Formula	Space group	System	measured	Functional	Remark	Result
CaPt<sub>2</sub>Au<sub>4</sub>	I4/mmm	uniaxial strain ε = -1.2% along [110]	-	HSE06	-	computed VBM–CBM gap 0.00 eV
BaAsP2	P-1	-	-	r2SCAN	-	E<sub>form</sub> -0.80 eV atom⁻¹
C<sub>8</sub>H<sub>2</sub>Cl<sub>4</sub>O<sub>4</sub>	C2/m	-	-	HSEsol	-	computed VBM–CBM gap 4.45 eV
YZrFeGe<sub>2</sub>	C2/m	-	-	MACE-MPA-0 (machine-learned potential)	-	E<sub>form</sub> -0.65 eV atom⁻¹
tetragonal CsZn4Sb2As	P4/mmm	-	-	PET-OMat-S (machine-learned potential)	-	lowest optical-branch frequency at the BZ center (negative for an imaginary mode) 20.20 1/cm
Ti<sub>3</sub>Sb	Cmcm	-	Ti3Sb (Pm-3n): volume = 17.76 Å³/atom (diffraction)	PBEsol	-	mean atomic volume 17.1 Å³/atom
LuAlO<sub>3</sub>	R3m	with the lattice vectors of BiAlO<sub>3</sub>	-	LDA	-	directionally averaged hole effective mass (harmonic mean) 1.042 m_e
K2SeCl2Br4	I4/m	-	-	HSE06	-	unit cell dimension a 7.355 Å; lattice constant c 10.52 Å; density 3.197 g/cm3; mean NN distance 2.707 Å
Ta<sub>3</sub>Os	Pm-3n	uniaxial strain ε = +0.75% along [110]	-	PBEsol	-	mean atomic volume 16.8 Å³/atom
AlPS<sub>2</sub>Se<sub>2</sub>	P1	-	-	r2SCAN	-	bulk modulus 24 GPa
Fe<sub>2</sub>Pd<sub>5</sub>Ni<sub>2</sub>Si	P4/mmm	-	-	PET-OMat-S (machine-learned potential)	-	E<sub>form</sub> -0.09 eV atom⁻¹
C<sub>27</sub>H<sub>22</sub>N<sub>2</sub>O	P-1	P = 1 GPa	-	TASK	-	electron band mass 2.72 m_e
Pt<sub>2</sub>B	Pnnm	P = 16 GPa	-	HSE06	-	computed VBM–CBM gap 0.00 eV
Ga<sub>4</sub>BPAs<sub>4</sub>	Imm2	-	-	PBEsol	-	mean atomic volume 20.2 Å³/atom
AmOBr	-	sheet	-	r2SCAN	doubtful; without LO-TO splitting	top zone-centre optical mode 452 1/cm
BaAl<sub>2</sub>ZrO<sub>6</sub>	R32	-	-	PBE0-1/3	-	computed VBM–CBM gap 6.13 eV